Computed values

SevenNet-l3i5 (machine-learned potential) run on Au (gold), under an applied pressure of 4 GPa finished: average volume per atom = 17.7 Å³ per atom [measured: Au (Fm-3m) at ambient pressure: volume 16.88 Å³/atom (293 K, diffraction)]
r²SCAN run on alpha-cristobalite silica finished: average volume per atom = 14.3 Å³ per atom [measured: volume 14.35 Å³/atom (diffraction)]
MACE-MPA-0 (machine-learned potential) run on W2MoN3 (P-6m2, no. 187) finished: average volume per atom = 9.9 Å³ per atom
SCC-DFTB (tight binding) run on hcp silver, hcp (A3) input geometry finished: average volume per atom = 19.3 Å³ per atom [measured: volume 17.81 Å³/atom (diffraction)]
GGA-PBEsol run on B2 CoFe finished: average volume per atom = 11.1 Å³ per atom [measured: volume 11.66 Å³/atom (diffraction)]
LDA run on ZnTe (zinc telluride) finished: average volume per atom = 27.1 Å³ per atom [measured: volume 28.08 Å³/atom (diffraction)]
r2SCAN+D3(BJ)-ATM run on Zr4GeO10 (Immm, no. 71) finished: average volume per atom = 10.6 Å³ per atom
GGA-PBE run on MoNbN2 (P4/mmm, no. 123) finished: average volume per atom = 10.6 Å³ per atom
SevenNet-0 (machine-learned potential) run on GeSi3 (R3m) finished: average volume per atom = 21.1 Å³ per atom
GGA-PBE run on Te (tellurium) (C2/m, no. 12) finished: average volume per atom = 33.0 Å³ per atom [measured: Te (P3121): volume 34.00 Å³/atom (diffraction)]
PET-MAD-S 1.6 (machine-learned potential) run on SrZrPt2Bi2 (R3m, no. 160), +1.5% isotropic strain within the (0001) plane finished: average volume per atom = 26.5 Å³ per atom
SevenNet-l3i5 (machine-learned potential) run on SnSi11 (Cm, no. 8) finished: average volume per atom = 21.5 Å³ per atom
SCAN run on CdTe (cadmium telluride), -1.2% isotropic strain within the (001) plane finished: average volume per atom = 34.2 Å³ per atom [measured: unstrained CdTe (F-43m): volume 34.01 Å³/atom (diffraction)]
PET-OMAD-S (machine-learned potential) run on Hf3Si2 (P6_3/mmc, no. 194) finished: average volume per atom = 20.8 Å³ per atom
SevenNet-0 (machine-learned potential) run on Ba2ZrRuO6 (Fm-3m), -1% biaxial strain in the (001) plane finished: average volume per atom = 14.2 Å³ per atom
GGA-PBE run on Cu2O (cuprous oxide) (Pn-3m, no. 224), +1.6% isotropic strain within the (110) plane finished: average volume per atom = 13.4 Å³ per atom [measured: unstrained Cu2O (Pn-3m): volume 12.96 Å³/atom (diffraction)]
MACE-MPA-0 (machine-learned potential) run on Ag3In3SnSb (Pmm2, no. 25), uniaxial strain ∥ [010]: +2.4% (remark: doubtful: it relaxed to a cell whose proportions differ from the given one's by over 8%) finished: average volume per atom = 24.4 Å³ per atom
PET-OMat-S (machine-learned potential) run on CdZn4S5 (R3m, no. 160) finished: average volume per atom = 21.3 Å³ per atom
r2SCAN+D3(BJ) run on SnSi2 (I4_1/amd, no. 141) finished: average volume per atom = 19.5 Å³ per atom
GFN1-xTB (tight binding) run on In4GaAlN6 (Cm, no. 8) finished: average volume per atom = 15.5 Å³ per atom
EAM (force field) run on NiCu2Al (Cmmm), -1.5% biaxial strain in the (010) plane (remark: doubtful: it relaxed to a cell whose proportions differ from the given one's by over 8%) finished: average volume per atom = 12.7 Å³ per atom
PET-OMat-S (machine-learned potential) run on W3Ni (Pm-3m, no. 221) finished: average volume per atom = 14.9 Å³ per atom
r²SCAN run on Pb2FeTaO6 (lead iron tantalate) (P4/mmm, no. 123), +2.4% isotropic strain within the (001) plane (remark: not the ground state; doubtful) finished: average volume per atom = 13.2 Å³ per atom
GGA-PBEsol run on MgZn3S3Se (P3m1, no. 156) finished: average volume per atom = 20.8 Å³ per atom
rigid-ion Morse (force field) run on BaCaTi2O6 (Imm2, no. 44) (remark: doubtful) finished: average volume per atom = 12.2 Å³ per atom
GGA-PBEsol run on HfZr2N3 (P-6m2, no. 187) finished: average volume per atom = 11.6 Å³ per atom
GGA-PBEsol run on B2 ScAl (Pm-3m, no. 221), +1.5% isotropic strain within the (111) plane finished: average volume per atom = 19.2 Å³ per atom
MACE-MPA-0 (machine-learned potential) run on CrNiAs (P-62m, no. 189), uniaxial strain ∥ [11-20]: -1.5% finished: average volume per atom = 13.4 Å³ per atom [measured: unstrained CrNiAs (P-62m): volume 13.09 Å³/atom (diffraction)]
PET-MAD-S 1.6 (machine-learned potential) run on TeO2 (P43212) finished: average volume per atom = 15.0 Å³ per atom [measured: volume 14.66 Å³/atom (diffraction)]
GGA-PBE run on Hf3ZrTa2N6 (C2) finished: average volume per atom = 11.4 Å³ per atom
GGA-PBEsol run on Co4B3 (C2/c, no. 15), uniaxial strain ∥ [010]: +1.5% finished: average volume per atom = 8.1 Å³ per atom
LDA run on HfTi3Si4 (Pmmm), at 7.5 GPa finished: average volume per atom = 13.9 Å³ per atom